Mg4ZnCdSe6 in P1; DFT-PBEsol; volume: 26 Å³ per atom
trigonal In<sub>2</sub>AlAs<sub>3</sub> in P3m1; rMGGAC; calculated electronic band gap: 1.7 eV
CdI2-type HfSe<sub>2</sub>, ε_[0001] = -0.5%, uniaxial; PET-OMat-S+D3(BJ) (machine-learned potential); average lattice thermal conductivity at 300 K: 6.802 W/(m·K); lattice contribution to the thermal conductivity normal to the c axis at 300 K: 9.093 W/(m·K); c-axis phonon thermal conductivity κ<sub>ph</sub> at T = 300 K: 2.220 W/(m·K); lattice thermal conductivity (κ<sub>xx</sub> + κ<sub>yy</sub> + κ<sub>zz</sub>)/3 at 300 K with one isotope per element: 6.880 W/(m·K)
rhombohedral CaCuF<sub>6</sub> in R-3, (0001) biaxial strain, ε = +0.8%; SevenNet-l3i5 (machine-learned potential) (remark: without LO-TO splitting); highest Γ-point phonon frequency: 478 cm-1
kesterite-type Ag<sub>2</sub>ZnGeSe<sub>4</sub>; PET-OMAD-S (machine-learned potential); average lattice thermal conductivity at 300 K: 0.869 W/(m·K); lattice contribution to the thermal conductivity normal to the c axis at 300 K: 0.894 W/(m·K); c-axis phonon thermal conductivity κ<sub>ph</sub> at T = 300 K: 0.819 W/(m·K); lattice thermal conductivity (κ<sub>xx</sub> + κ<sub>yy</sub> + κ<sub>zz</sub>)/3 at 300 K with one isotope per element: 0.872 W/(m·K)
CdZn3Se3Te in Cm, +1.5% uniaxial strain along [001]; TASK; calculated electronic band gap: 1.6 eV
cubic Mn<sub>3</sub>ZnO<sub>4</sub> in P-43m; DFT-r2SCAN (remark: not the ground state); density: 4.690 g/cm3; nearest-neighbor distance averaged over all atoms: 2.012 Å; lattice parameter along the a axis: 4.705 Å; mean bond length at the Zn site for 4-fold coordination: 1.987 Å; mean bond length at the Mn site for 4-fold coordination: 2.055 Å
Zr2PtAl3 in P3m1; SevenNet-0 (machine-learned potential); formation energy: -0.4 eV/atom
Hf4C2AsSe in P-6m2; AM05 (remark: doubtful: it includes the strain energy of another functional's geometry); formation energy: -1.2 eV/atom
SnGeSSe in Pmmn, at 1 GPa; DFT-HSE06 (remark: doubtful: it relaxed to a cell whose proportions differ from the given one's by over 8%); volume: 24 Å³ per atom
trigonal YTiZr in P3m1; rev-vdW-DF2; N(E) within ~0.2 eV of E<sub>F</sub>: 1.670 states/eV per atom; average electron speed at the Fermi level: 2.469 10⁵ m/s
monoclinic K<sub>5</sub>H<sub>4</sub>F in C2/m; DFT-r2SCAN (remark: doubtful); directionally averaged hole effective mass (harmonic mean): 1.992 m_0
orthorhombic MgZr<sub>3</sub> in Cmcm; DFT-PBEsol (remark: without LO-TO splitting); highest Γ-point phonon frequency: 249 cm-1
orthorhombic Ba<sub>3</sub>Ca<sub>4</sub>O<sub>7</sub> in Immm; MACE-MPA-0 (machine-learned potential); formation energy: -2.7 eV/atom
tetragonal HfSiO<sub>4</sub> in P-42<sub>1</sub>m; revTPSS; volume: 10 Å³ per atom [lab value: HfSiO4 (I41/amd): volume = 10.73 Å³/atom (diffraction)]
cubic Ba<sub>4</sub>O<sub>3</sub> in P-43m; r²SCAN+D3(BJ); volume: 31 Å³ per atom
tetragonal Al<sub>2</sub>CO in P-4m2; DFT (LDA); volume: 11 Å³ per atom
tetragonal MoNiAl<sub>2</sub> in P4mm; DFT-PBEsol; volume: 14 Å³ per atom
tetragonal CdSiBi<sub>2</sub> in I-42d, ε_[100] = +2%, uniaxial; PET-OMat-S (machine-learned potential); volume: 35 Å³ per atom
orthorhombic KGaO<sub>2</sub> in Pna2<sub>1</sub>, at the lattice parameters of KAlO<sub>2</sub>; HISS; calculated electronic band gap: 6.2 eV
tetragonal Sc<sub>2</sub>RhPt in P4/mmm; DFT-PBEsol; formation energy: -1.1 eV/atom
Mg4STe3 in Cm, +2% biaxial strain in the (001) plane; DFT-PBEsol; calculated electronic band gap: 1.7 eV
tetragonal K<sub>2</sub>FeGeTe<sub>4</sub> in I-42m, ε_[001] = -0.5%, uniaxial; r²SCAN+rVV10; volume: 32 Å³ per atom
trigonal Mg<sub>2</sub>SiO<sub>4</sub> in P-3m1, ε_[1-100] = -1.2%, uniaxial; DFT-PBEsol; volume: 10 Å³ per atom [lab value: unstrained Mg2SiO4 (Pnma): volume = 10.34 Å³/atom (296 K, diffraction)]
trigonal VWSe<sub>3</sub>Te in P3m1; rVV10; calculated electronic band gap: 0.0 eV
monoclinic CrCuTe<sub>4</sub> in P2/m, at the lattice parameters of CrAuTe<sub>4</sub>; DFT (LDA); N(E) within ~0.2 eV of E<sub>F</sub>: 0.406 states/eV per atom; degree of spin polarisation around E<sub>F</sub>: -24.93 %; max. atomic spin moment m<sub>s</sub>: 2.833 μ_B
orthorhombic ordered Cd<sub>0.5</sub>Hg<sub>0.25</sub>Zn<sub>0.25</sub>Se<sub>0.5</sub>S<sub>0.5</sub> in Pmm2; OFR2; directionally averaged hole effective mass (harmonic mean): 0.196 m_0; formation energy referenced to the Pmm2 phases of Cd<sub>2</sub>HgZnSe<sub>4</sub> and Cd<sub>2</sub>HgZnS<sub>4</sub>: 7.695 meV per atom
tetragonal Hf<sub>2</sub>CuIn in P4/mmm; r²SCAN-L; calculated electronic band gap: 0.0 eV
orthorhombic Cu<sub>6</sub>SnWSe<sub>4</sub>S<sub>4</sub> in Imm2, (010) biaxial strain, ε = +2.4%; DFT-PBEsol; volume: 21 Å³ per atom
rhombohedral ordered Ga<sub>0.2</sub>Al<sub>0.8</sub>As<sub>0.2</sub>Sb<sub>0.8</sub> in R3m, (0001) biaxial strain, ε = +1.5%; DFT-r2SCAN; volume: 29 Å³ per atom
monoclinic Ti<sub>2</sub>MoC in C2/m, at the lattice parameters of Ti<sub>2</sub>NbC; DFT-HSE06 (remark: without LO-TO splitting); highest Γ-point phonon frequency: 639 cm-1
CuAu-ordered In<sub>0.5</sub>Ga<sub>0.5</sub>P in P-4m2, (1+1) SL; DFT-r2SCAN; volume: 23 Å³ per atom